First-principles data

HSE06 run on monoclinic AuGeTe₄ [C2/m] finished: lowest zone-centre optic mode frequency (negative when imaginary) = 45.25 cm⁻¹
PBEsol run on wolframite-type MgWO₄ [P2/c], +1.6% biaxial strain in the (001) plane finished: lowest zone-centre optic mode frequency (negative when imaginary) = 92.10 cm⁻¹, mean electronic dielectric constant ε∞ = 4.358, directionally averaged long-wavelength refractive index = 2.088; vs measured: unstrained MgWO4 (P2/c): refractive index 1.988 (at 633 nm, least principal value, prism coupler)
HISS run on cubic WPt₃ [Pm-3m] finished: lowest zone-centre optic mode frequency (negative when imaginary) = 99.91 cm⁻¹
PBEsol run on cubic CoPSe [P2₁3], on the lattice of RhPSe finished: lowest zone-centre optic mode frequency (negative when imaginary) = 139.5 cm⁻¹
HSE06+D3 run on α-CO [P213] (remark: doubtful: two programs disagree under rVV10) finished: lowest zone-centre optic mode frequency (negative when imaginary) = 23.75 cm⁻¹
PET-MAD-S 1.6+D3(BJ) (machine-learned potential) run on tetragonal Fr₃YF₆ [I4/m] finished: lowest zone-centre optic mode frequency (negative when imaginary) = 40.17 cm⁻¹
HSE06+D3(BJ) run on Nb2CP2 [C2/m] finished: lowest zone-centre optic mode frequency (negative when imaginary) = 140.3 cm⁻¹
PBEsol run on Zn2CdTeO6 [R3] finished: lowest zone-centre optic mode frequency (negative when imaginary) = 92.17 cm⁻¹
HSE06 run on orthorhombic YTeO [Cmce] finished: lowest zone-centre optic mode frequency (negative when imaginary) = 50.30 cm⁻¹
PET-OMAD-S (machine-learned potential) run on trigonal Mo₃IrAgAl₃ [P3m1] finished: lowest zone-centre optic mode frequency (negative when imaginary) = 72.36 cm⁻¹
MEAM (force field) run on B20 PtAl [P2₁3], +1.2% uniaxial strain along [111] finished: lowest zone-centre optic mode frequency (negative when imaginary) = 88.12 cm⁻¹
PBEsol run on tetragonal Cs₂TiBr₅I [I4mm] finished: lowest zone-centre optic mode frequency (negative when imaginary) = 29.64 cm⁻¹